Simulation summary

anatase (titanium dioxide), pressure: 3 GPa; PET-OMat-S (machine-learned potential); average volume per atom: 12 Å^3/atom; vs experimental value: TiO2 (I41/amd) at ambient pressure: volume = 11.36 Å³/atom (diffraction)
Ta₃PtSi₄ (Pm, No. 6); PBEsol; average volume per atom: 15 Å^3/atom
InGaAs₂ (P3m1, No. 156); LDA; average volume per atom: 25 Å^3/atom
InAlP₂ (P4̄m2, No. 115), +1% axial strain in the [001] direction; r2SCAN; average volume per atom: 23 Å^3/atom
CdZn₃Te₄ (P4̄3m, No. 215); r²SCAN+D3(BJ); average volume per atom: 30 Å^3/atom
TaNb₂VO₁₀ (P4mm, No. 99); SevenNet-l3i5 (machine-learned potential); average volume per atom: 19 Å^3/atom
ZrAl (P4/mmm); EAM (force field); average volume per atom: 21 Å^3/atom
rock salt lanthanum monosulfide; PET-OMAD-S (machine-learned potential); average volume per atom: 25 Å^3/atom; vs experimental value: volume = 24.24 Å³/atom (diffraction)
maldonite (Au₂Bi), pressure: 1 GPa; TPSS; average volume per atom: 21 Å^3/atom; vs experimental value: Au2Bi (Fd-3m) at ambient pressure: volume = 20.87 Å³/atom (diffraction)
BaSrZr₂O₆ (P4/mmm, No. 123), biaxial ε_∥ = +1.5%, (001) plane; PBEsol; average volume per atom: 15 Å^3/atom
Pb4CCl4 (I4/mmm); PBEsol; average volume per atom: 24 Å^3/atom
lithium fluoride (LiF) (Fm3̄m, No. 225); r2SCAN; average volume per atom: 8 Å^3/atom; vs experimental value: volume = 8.17 Å³/atom (diffraction)
lithium metatitanate (Li₂TiO₃) (Immm, No. 71); MACE-MPA-0 (machine-learned potential); average volume per atom: 9 Å^3/atom; vs experimental value: Li2TiO3 (C2/c): volume = 8.86 Å³/atom (diffraction)
TaMo3S8 (P-6m2), +1.5% biaxial strain in the (0001) plane; vdW-DF-cx; average volume per atom: 18 Å^3/atom
Y4Sb2Te3 (P-43m); PET-MAD-S 1.6 (machine-learned potential); average volume per atom: 40 Å^3/atom
Cs2LiTiF6 (Fm-3m), at 3 GPa; PET-OMat-S (machine-learned potential); average volume per atom: 15 Å^3/atom
Ga₂TeSe (Fmmm, No. 69), biaxial ε_∥ = -0.5%, (001) plane; PET-OMAD-S (machine-learned potential); average volume per atom: 24 Å^3/atom
GdAg2TlS3 (Pnma); PBE+U; average volume per atom: 24 Å^3/atom
Mg2CdSn5O8 (Pm), at 6 GPa; PBE+D3(BJ); average volume per atom: 15 Å^3/atom
Ba₃HfTi₂O₉ (P4/mmm, No. 123); PET-OMat-S (machine-learned potential); average volume per atom: 14 Å^3/atom
Ga3Nb3N8 (Pm), +2% biaxial strain in the (100) plane; PET-MAD-S 1.6 (machine-learned potential); average volume per atom: 14 Å^3/atom
In₆Se (R3̄m, No. 166); MACE-MPA-0 (machine-learned potential); average volume per atom: 36 Å^3/atom
Cd₂SeTe (R3̄m, No. 166); PBEsol; average volume per atom: 25 Å^3/atom
RuCoAl₂ (P4/mmm, No. 123); PET-OMat-S (machine-learned potential); average volume per atom: 13 Å^3/atom
BaAu2PbO4 (C2/m); MACE-MPA-0 (machine-learned potential); average volume per atom: 20 Å^3/atom
B₅P₃As₂ (R3m, No. 160), +1.5% axial strain in the [0001] direction; LDA; average volume per atom: 12 Å^3/atom
GaAlN₂ (P3m1, No. 156), +2% axial strain in the [0001] direction; PBEsol; average volume per atom: 11 Å^3/atom
TaNbMo2S8 (Imm2), +2% biaxial strain in the (010) plane; PBE+D3(BJ); average volume per atom: 19 Å^3/atom
BaSrHf₂O₆ (P4/mmm, No. 123), ordered P4/mmm structure with 67% unlike-atom pairs; SevenNet-l3i5 (machine-learned potential); average volume per atom: 15 Å^3/atom
scheelite strontium tungstate; r2SCAN; average volume per atom: 15 Å^3/atom
NaCuO (F4̄3m, No. 216); SevenNet-0 (machine-learned potential); average volume per atom: 13 Å^3/atom; vs experimental value: NaCuO (I4/m): volume = 15.31 Å³/atom (diffraction)
beta-pyrochlore CsOs₂O₆, pressure: 12 GPa; MACE-MPA-0 (machine-learned potential); average volume per atom: 14 Å^3/atom